- γ-CaSO4 (#181), neutral S vacancy, 54-atom supercell: r2SCAN meta-GGA total spin magnetic moment of the cell 2 μ_B, largest local spin magnetic moment μ_spin 0.393 μ_B
- L12 Ru3Nb, Li-for-Ru substitution, 1 out of 24: r2SCAN meta-GGA a 3.869 Å, mean dopant-site bond length (CN = 12) 2.746 Å, per-atom volume change ΔV/V0 -0.223 %
- Sc6GeAs2Te3 (#2), neutral antisite Te on the Sc sublattice (next to 1 As, 2 Ge and 3 Te), 36-atom supercell: DFT-LDA density of states within about 0.4 eV of the Fermi energy 0.398 states/eV per atom
- D022 Al3V, (100) slab, t_film = 3.7 Å: DFT (PBEsol) surface formation energy 2.07 J/m2
- fluorite PaO2, (110) slab, t_film = 3.8 Å: HISS density of states within about 0.2 eV of the Fermi energy 0.696 states/eV per atom
- monoclinic Cu2SiS3 (Cc), Mo substituting for Si, 1 in 6: DSH theoretical maximum bandgap in the neighbourhood of the Fermi energy 1.966 eV, theoretical energy gap between occupied and unoccupied states 1.966 eV, total spin magnetic moment of the cell 2 μ_B, largest local spin magnetic moment μ_spin 1.333 μ_B [experimental value: undoped Cu2SiS3 (Cc): band gap = 2.56 eV (powder)]
- Co5Ru4NbTa2 (#6), neutral Ta vacancy (next to 6 Co and 6 Ru), 24-site supercell, all Δμ = 0 relative to the elemental phases: rVV10 (remark: doubtful: it includes the strain energy of another functional's geometry) defect formation energy 3.41 eV
- Sn4Pd2Sb (#166): r2SCAN meta-GGA a 4.528 Å, c-axis lattice parameter 28.55 Å, crystal density 7.955 g/cm3, average nearest-neighbor distance 2.814 Å, shortest interatomic distance 2.755 Å
- In5ZnTe8 (#5), neutral Te vacancy (site 4 of 4), 28-site supercell, all Δμ = 0 relative to the elemental phases: r²SCAN+D4 defect formation energy 0.45 eV
- FeCrNbTa (#99), (110) slab, t_film = 4.3 Å: HISS theoretical electronic band gap 0.00 eV
- MoHfN (#156), neutral N vacancy, 27-site supercell, all Δμ = 0 relative to the elemental phases: r2SCAN meta-GGA (remark: doubtful) defect formation energy 2.85 eV
- In3Cu8Ag (#156), neutral Cu vacancy (site 4 of 4), 36-atom supercell: r2SCAN meta-GGA avg. 1NN radial relaxation around the defect (+ outward, − inward) -0.032 Å, maximum change in position of a host atom 0.108 Å